Benchmark for K3ZnH5 (I4/mcm)

### Lattice constant a
| source | value | notes |
|---|---|---|
| PBEsol | 7.347 Å | calculated |
| experiment | 7.582 Å | diffraction |

### Lattice constant c
| source | value | notes |
|---|---|---|
| PBEsol | 10.99 Å | calculated |
| experiment | 11.167 Å | diffraction |

### Volume
| source | value | notes |
|---|---|---|
| HSE06 | 17.62 Å³/atom | calculated |
| r2SCAN+rVV10 | 16.77 Å³/atom | calculated |
| PBE | 17.85 Å³/atom | calculated |
| r2SCAN+D3(BJ) | 16.63 Å³/atom | calculated |
| PBEsol+D3 | 16.18 Å³/atom | calculated |
| PET-OMAD-S (machine-learned potential) | 16.74 Å³/atom | calculated |
| PET-OMat-S (machine-learned potential) | 17.79 Å³/atom | calculated |
| PBEsol | 16.48 Å³/atom | calculated |
| r2SCAN | 17.21 Å³/atom | calculated |
| PET-MAD-S 1.6 (machine-learned potential) | 17.11 Å³/atom | calculated |
| experiment | 17.83 Å³/atom | diffraction |